Calculated properties

| Crystal | Symmetry | Case | Method | Remark | Result | experiment |
|---|---|---|---|---|---|---|
| vanadium disulfide | - | ultrathin sheet, biaxial in-plane strain ε = +1% | PBEsol+U | - | max. atomic spin moment m$_{s}$ 1.226 μB; E$_{strained}$ − E$_{unstrained}$ 2.186 meV per atom; average in-plane stress (tensile positive) 1.225 N/m | - |
| orthorhombic lanthanum chromite | - | - | r²SCAN | not the ground state | max. atomic spin moment m$_{s}$ 2.405 μB | ordered moment = 2.8 μB (powder, for Cr, neutron diffraction) |
| Fe4PbGe6 | I-42m | - | GGA-PBE | - | max. atomic spin moment m$_{s}$ 0.560 μB | - |
| AgFeNbO4 | P4122 | - | PBE+U | - | max. atomic spin moment m$_{s}$ 3.730 μB | - |
| MnCd$_{4}$Te$_{5}$ | Imm2, No. 44 | - | HSEsol | - | max. atomic spin moment m$_{s}$ 4.472 μB | - |
| Sr4Cr6WO16 | C2 | - | r²SCAN | - | max. atomic spin moment m$_{s}$ 2.790 μB | - |
| schafarzikite (FeSb$_{2}$O$_{4}$) | - | - | PBE+U | - | max. atomic spin moment m$_{s}$ 3.740 μB | ordered moment = 3.8 μB (for Fe, roughly, at 4.2 K, by neutron diffraction, on a powder) |
| Mn$_{2}$SrBaO$_{6}$ | P$\bar{6}$m2, No. 187 | ferromagnetic | GGA-PBEsol | - | max. atomic spin moment m$_{s}$ 2.668 μB | - |
| GdInN2 | R-3m | - | GGA-PBE | - | max. atomic spin moment m$_{s}$ 6.754 μB | - |
| Ta$_{2}$ZnNi$_{3}$O$_{9}$ | P3c1, No. 158 | - | PBE+U | - | max. atomic spin moment m$_{s}$ 1.790 μB | - |
| SnMn$_{2}$S$_{4}$ | Cmmm, No. 65 | under biaxial strain of +2.4% in the (001) plane | WC | - | max. atomic spin moment m$_{s}$ 4.309 μB | - |
| NiAgTlF$_{4}$ | I4mm, No. 107 | in the TlNaNiF$_{4}$ lattice | LDA+U | - | max. atomic spin moment m$_{s}$ 1.767 μB | - |